Calculated properties

Formula; Space group; System; Functional; Result; measured
Sn2SSe3; P3m1; Bi substituting for Sn (next to 6 Se), 25% Bi; PBE+D3(BJ); "cell parameter a 3.824 Å; lattice constant c 11.88 Å; average distance from the dopant site to its 6 nearest neighbors 2.852 Å; lattice volume change on a per-atom basis 1.118 %"; -
Zn3SO2; Cmc2_1, no. 36; -; r²SCAN; "cell parameter a 10.32 Å; b lattice parameter 5.880 Å; lattice constant c 5.545 Å; crystal density 5.138 g/cm3; average nearest-neighbor distance 2.042 Å; closest atom–atom distance 1.986 Å"; -
CeTe3 (cerium tritelluride); Cmcm, no. 63; -; rev-vdW-DF2; "cell parameter a 4.398 Å; b lattice parameter 25.45 Å; lattice constant c 4.407 Å; crystal density 7.042 g/cm3; average nearest-neighbor distance 3.179 Å; average spacing between neighboring layers 12.72 Å"; b = 26.02 Å (single crystal, X-ray diffraction, on the paper's own axes)
Cu2NiCo2; Immm, no. 71; -; PBEsol; "cell parameter a 2.475 Å; b lattice parameter 3.494 Å; lattice constant c 12.39 Å; crystal density 9.414 g/cm3; average nearest-neighbor distance 2.446 Å; closest atom–atom distance 2.434 Å"; -